Simulation summary

BiScAl2O6 in I-42m; PBEsol (remark: without LO-TO splitting); highest zone-center phonon frequency 761 cm-1
CdPbS2 in P4/mmm, #123; PBE (remark: without LO-TO splitting); highest zone-center phonon frequency 175 cm-1
MgZnO2 in R3m, #160, -2.25% (10-10) biaxial strain, out-of-plane dimension fixed; rigid-ion Morse (force field) (remark: without LO-TO splitting); highest zone-center phonon frequency 690 cm-1
CuAu-ordered CuInS2 in P-4m2, #115, uniaxially strained by +1% along [100]; PET-OMAD-S (machine-learned potential) (remark: without LO-TO splitting); highest zone-center phonon frequency 296 cm-1; vs measured: unstrained CuInS2 (I-42d): highest zone-centre phonon = 328 cm⁻¹ (infrared spectroscopy)
matlockite (PbFCl) in P4/nmm, #129, -3% isotropic strain within the (100) plane; r2SCAN (remark: without LO-TO splitting); highest zone-center phonon frequency 303 cm-1
Si2CGe in P3m1, #156, uniaxially strained by -2.4% along [0001]; GFN1-xTB (tight binding) (remark: without LO-TO splitting); highest zone-center phonon frequency 689 cm-1
Tl4ClBr3 in Cmmm, #65; PET-MAD-S 1.6 (machine-learned potential) (remark: without LO-TO splitting); highest zone-center phonon frequency 108 cm-1
Al2PAs in Pm, on the lattice of Ga2PAs; PET-OMat-S (machine-learned potential) (remark: without LO-TO splitting); highest zone-center phonon frequency 418 cm-1